How well do first-principles methods describe rutile SnO2 (P42/mnm)?

Cohesive energy
- calculated, r²SCAN: 4.85 eV/atom
- calculated, RPA, on the r²SCAN structure: 4.68 eV/atom
- calculated, AFQMC, on the r²SCAN structure: 4.89 eV/atom
- calculated, AFQMC on cohesion (with the RPA's size correction): 4.89 eV/atom
- calculated, PBE: 4.75 eV/atom
- calculated, r²SCAN+rVV10: 5.01 eV/atom
- calculated, diffusion Monte Carlo, on the r²SCAN structure: 5.01 eV/atom
- calculated, the RPA on formation and cohesion (on r²SCAN's orbitals): 4.68 eV/atom
- measured: 4.77 eV per atom (tetragonal, atomization enthalpy at 298 K, thermochemical cycle)

C44
- calculated, PBE0: 102 GPa
- calculated, WC: 79.61 GPa
- calculated, PBEsol: 89.11 GPa
- calculated, revPBE: 81.8 GPa
- calculated, r²SCAN+D3(BJ)-ATM: 100.4 GPa
- calculated, r²SCAN: 99.98 GPa
- calculated, MACE-MPA-0 (machine-learned potential): 86.03 GPa
- calculated, HSE06: 100.8 GPa
- calculated, PBE: 84.37 GPa
- calculated, MACE-MPA-0+D3(BJ) (machine-learned potential): 87.97 GPa
- calculated, CHGNet 0.3.0 (machine-learned potential): 54.1 GPa
- calculated, vdW-DF3-opt2: 88.5 GPa
- calculated, LDA: 93.76 GPa
- calculated, rVV10: 82.8 GPa
- measured: 103.1 GPa (single crystal, 300 K)
- measured: 103.7 GPa (single crystal)

Formation energy
- calculated, HSE06, corrected for spin-orbit coupling: -1.677 eV/atom
- calculated, HSE06+D3: -1.803 eV/atom
- calculated, BEEF-vdW, with its ensemble's spread: -1.631 eV/atom
- calculated, r²SCAN: -1.87 eV/atom
- calculated, HSE06: -1.685 eV/atom
- calculated, PBE: -1.615 eV/atom
- calculated, vdW-DF-cx: -1.763 eV/atom
- calculated, MACE-MPA-0+D3(BJ) (machine-learned potential): -1.937 eV/atom
- calculated, revPBE: -1.477 eV/atom
- calculated, LDA: -1.982 eV/atom
- calculated, PBE0: -1.696 eV/atom
- calculated, r²SCAN+D3: -1.925 eV/atom
- calculated, PBEsol: -1.751 eV/atom
- calculated, SCAN+rVV10: -1.938 eV/atom
- measured: -581 kJ/mol, or -2.01 eV/atom (formation enthalpy, tetragonal, 293 K)
- measured: -577.63 kJ/mol, or -1.9956 eV/atom (formation enthalpy, tetragonal, 298 K)
- measured: -580.7 kJ/mol, or -2.006 eV/atom (formation enthalpy, tetragonal, 298 K)